Computed values

tetra-auricupride (AuCu), at a pressure of 3 GPa by EAM (force field) (remark: doubtful: it relaxed to a cell whose proportions differ from the given one's by over 8%) -> volume per atom 13.9 Å³ per atom; vs experiment: AuCu (P4/mmm) at ambient pressure: volume = 14.39 Å³/atom (diffraction)
hcp Mg (P63/mmc, no. 194), biaxially strained by +3% in the (0001) plane, cell otherwise fixed by PBEsol -> ρab (phonon-limited, 300 K) 4.700 micro-ohm cm, c-axis resistivity due to electron-phonon scattering at 300 K 4.272 micro-ohm cm, electron-phonon mass enhancement parameter λ 0.288, 300 K electron mean free path 22.29 nm; vs experiment: unstrained Mg (P63/mmc): resistivity = 3.94 μΩ cm (single crystal, along c, 300 K), electron–phonon coupling constant = 0.35 (recommended thermodynamic lambda); unstrained Mg (hcp, P63/mmc): resistivity = 4.48 μΩ cm (in the basal plane, 298 K)
NaCl-type BaS, at a pressure of 4 GPa by PBE0 -> calculated band gap 3.72 eV; vs experiment: BaS (Fm-3m) at ambient pressure: band gap = 3.78 eV
vacancy-ordered double perovskite Rb2PtCl6 (Fm-3m, no. 225) by PBEsol -> modulus of rigidity (Hill average) 7.85 GPa, Hill-averaged Young's modulus 19.77 GPa, C11 22.03 GPa, C12 9.60 GPa, C44 9.17 GPa
ScAu2Al (Fm-3m, no. 225) by WC -> calculated band gap 0.00 eV; vs experiment: band gap = 0 eV (a metal, no gap)
Sr2MoWO8 (I-4) by PBEsol -> E_form -2.68 eV atom⁻¹
NbW (Cmme) by PBEsol -> density of states within about 0.2 eV of the Fermi energy 0.614 states/eV per atom, mean carrier speed at the Fermi energy 6.335 10⁵ m/s, polarization-averaged intraband plasma energy 7.235 eV, product of resistivity and electron mean free path, averaged over directions 7.375 10⁻¹⁶ Ω m²
zinc-blende BeSe (F-43m, no. 216) by AM05 -> effective mass of electrons 0.35 m₀
AlB2N2P (P3m1, no. 156), biaxially strained by -3% in the (0001) plane, cell otherwise fixed by LAK -> calculated band gap 0.17 eV
zinc-blende AlAs (F-43m, no. 216), (111) plane strained biaxially by +0.8% by r2SCAN -> effective mass of electrons 0.32 m₀; vs experiment: unstrained AlAs (zincblende, F-43m): electron mass = 0.35 m_e (300 K)
zinc-blende GaP (F-43m, no. 216), at a pressure of 0.5 GPa by PBEsol (remark: without LO-TO splitting) -> highest phonon wavenumber at q = 0 (without LO–TO splitting) 359 cm-1; vs experiment: GaP (zincblende, F-43m) at ambient pressure: highest zone-centre phonon = 365 cm⁻¹ (quoted experimental phonon frequency)
Mo (Im-3m), at 7.5 GPa by PBEsol -> electron-phonon mass enhancement parameter λ 0.420, 300 K electron mean free path 13.38 nm; vs experiment: Mo (bcc, Im-3m) at ambient pressure: electron–phonon coupling constant = 0.41 (by McMillan's formula, from McMillan equation with mu* = 0.13)
In3P2Sb (Imm2, no. 44) by r2SCAN -> hole effective mass (harmonic mean over directions) 0.094 m₀
cubic KZnF3, at a pressure of 6 GPa by PBEsol -> lowest zone-center optical phonon frequency (negative if imaginary) 141.0 cm-1
KYS2 (R-3m) by PBEsol -> lowest zone-center optical phonon frequency (negative if imaginary) 106.7 cm-1, lattice thermal conductivity at 300 K, averaged over x, y and z 4.938 W/(m K), basal-plane (⊥ c) lattice thermal conductivity at T = 300 K 5.961 W/(m K), κL along the c axis at 300 K 2.893 W/(m K), orientation-averaged phonon thermal conductivity at 300 K for isotopically pure material 4.977 W/(m K)
Ru3Ir (P-6m2, no. 187) by r2SCAN -> volume per atom 13.7 Å³ per atom